DFT results

wurtzite ZnS in P63mc, -1% uniaxial strain along [11-20] by HSE06@PBE → calculated direct band gap 3.434 eV [observed: unstrained ZnS (2H, P63mc): band gap 3.91 eV (2 K, gap at Gamma)]
GeN8Si2Sn3 in Pm, no. 6, -0.75% biaxial strain parallel to (100) by r²SCAN → mean atomic volume 13.4 Å^3/atom
rhombohedral lanthanum aluminium oxide, under uniaxial strain of +2.25% in the [11-20] direction by GW (G0W0@PBE) → calculated band gap 5.26 eV [observed: unstrained LaAlO3 (R-3c): band gap 5.6 eV (single crystal, optical measurement)]
AlGaO3 in R-3, no. 148, +3% biaxial strain parallel to (0001) by GGA-PBEsol → mean atomic volume 9.5 Å^3/atom
GaAl3O6 in R-3, +2% biaxial strain in the (0001) plane by MACE-MPA-0+D3(BJ) (machine-learned potential) → E_strain 12.30 meV atom⁻¹, mean biaxial stress (tension positive) 10.23 GPa
Al2GaSb3 in Imm2, no. 44 by HSE06@PBE → calculated band gap 1.34 eV
CaF3Li in Pm-3m, no. 221 by r²SCAN → wavenumber of the lowest-lying optical phonon at the Brillouin zone centre (negative if imaginary) -27.39 cm^-1, average high-frequency dielectric constant 2.324, long-wavelength refractive index n∞ averaged over polarisation directions 1.524, birefringence (ne − no) 0.000
HgMg3S2Se2 in P3m1, no. 156 by HSE06@PBE → calculated direct band gap 2.106 eV
C2Fe3Ni3 in C2, no. 5, under uniaxial strain of -4.5% in the [001] direction by GGA-PBE → density of states within about 0.2 eV of the Fermi energy 0.813 states/eV per atom, spin polarization around the Fermi energy -31.07 %, maximum spin magnetic moment on a single atom 1.964 μB
Co4Fe5Pd in P4/mmm, no. 123, +2% biaxial strain parallel to (001) by EAM (force field) (remark: doubtful: it relaxed to a cell whose proportions differ from the given one's by over 8%) → mean atomic volume 11.8 Å^3/atom
Se4SnW in P-6m2, no. 187, constrained to the SnWS4 lattice by LDA → density of states within about 0.2 eV of the Fermi energy 0.336 states/eV per atom
In6PAs4Sb in R3 by PET-OMAD-S (machine-learned potential) → ΔEf -0.17 eV/atom